Calculated properties

Formula	Space group	Functional	Single-crystal elastic constant C33 [GPa]	Single-crystal elastic constant C44 [GPa]	Single-crystal elastic constant C66 [GPa]	experiment
LiLuF4	I41/a	HSE06+D3	183	43.6	24.8	-
cubic CeSn3	Pm-3m	vdW-DF2	57.0	21.3	21.3	-
fluorite-type SrCl2	Fm-3m	PBE	66.9	8.5	8.5	C44 = 9.72 GPa
layered LiCoO2	-	MS2	241	68.0	143	-
AlB2-type VB2	P6/mmm	LAK	526	236	304	-
cubic CsPbCl3	-	revTPSS	52.1	4.9	4.9	C44 = 5.04 GPa (by ultrasound)
orthorhombic LaGaO3	Pnma	optB88-vdW	291	92.1	96.6	-
orthorhombic ZnSO4·7H2O	P212121	r²SCAN+D3	36.8	12.0	19.7	-
zinc-blende AlAs	F-43m	r²SCAN0	124	61.3	61.3	C44 = 57.2 GPa (zinc blende, 300 K)
SmAlO3 perovskite	-	rVV10	363	135	139	-
tetragonal Mo2N	I41/amd	vdW-DF-cx	417	57.3	156	-
antifluorite Mg2Ge	Fm-3m	PBE+D3	117	47.0	47.0	C44 = 47 GPa (single crystal, 298 K, adiabatic)